Calculated properties

With PBEsol, we obtain for B2 CoFe (remark: doubtful) a density of states within about 0.2 eV of the Fermi energy of 0.762 states/eV per atom.

With MACE-MPA-0 (machine-learned potential), we obtain for the (100) face of W4Mo intermetallic (C2/m) (film 12.9 angstroms in thickness) a surface energy σ of 3.58 J m-2.

With PBE+D3(BJ), we obtain for TaNbW2Se7Te (Cm) an E_f of -0.62 eV atom⁻¹.

With PBEsol, we obtain for a neutral Ge vacancy (site 4 of 5) in PbSi4Ge5 (Cm) (30-atom cell) a density of states within about 0.4 eV of the Fermi energy of 0.219 states/eV per atom.

With PBE0@PBE, we obtain for the (100) face of hafnium(IV) oxide (Pca21) (film 7.9 angstroms in thickness) a conduction band minimum below the vacuum level of 2.09 eV. In experiments on HfO2 (phase not stated), the electron affinity is 2.5 eV.

With PBE, we obtain for the (001) face of hafnium zirconate (P21) (film 10.4 angstroms in thickness) a valence band maximum below the vacuum level of 4.36 eV.

Calculations on a (100) surface slab of ZrGa3 intermetallic (~10 Å thick) with r2SCAN yield a vacuum work function of 4.27 eV.

With PBE, we obtain for the (100) surface of Co2CSe (Pmn21) (8.3 Å film) a mean nearest-neighbour (NN) spacing of 1.940 Å, a slab thickness d between the centres of the outermost atoms of 8.273 Å and a shortest nearest-neighbor distance of 1.767 Å.

Calculations on Nb substituting for Hf in Li2HfO3 (C2/m) (16.7% Nb) with LDA yield a calculated max. energy gap near EF of 3.346 eV and a calculated energy separation between the highest filled and lowest empty states of 0.000 eV.

With PBEsol, we obtain for the (010) face of lead zirconate titanate 50/50 (Amm2) (film 8.0 angstroms in thickness) a conduction band minimum below the vacuum level of 2.75 eV.

Calculations on the (111) face of alpha-elemental tin (11.3 Å slab, dangling bonds saturated with H) with PBEsol (remark: doubtful: the gap is so narrow that the bands may be crossed or inverted) yield a calculated smallest valence-to-conduction band gap at the same k-point of 0.057 eV. As measured, bulk Sn (Fd-3m) has a band gap of 0 eV (at an unstated temperature).

Calculations on Ge substituting for In in InGaO3 (R3c) (1 in 8) with LDA yield a substitution energy of 1.15 eV.

With LDA, we obtain for the (10-10) face of scandium aluminum nitride (ScAlN2) (R-3m) (film 4.3 angstroms in thickness) a surface energy σ of 3.10 J m-2.

Calculations on Hg2AsI (R3m) with PET-OMAD-S (machine-learned potential) yield an E_f of -0.11 eV atom⁻¹.

Calculations on the (110) surface of rock-salt HfC (Fm-3m) (9.7 Å film) with PBE (remark: doubtful: it includes the strain energy of another functional's geometry) yield a surface energy σ of 3.65 J m-2. Experimentally, HfC (phase not stated) has a mean surface energy of 2.13 J/m² (1723 K, multiphase equilibrium).

With PBEsol, we obtain for magnesium cadmium copper oxide (MgCdCuO3) (Cm) a volume of 12.9 Å³ per atom.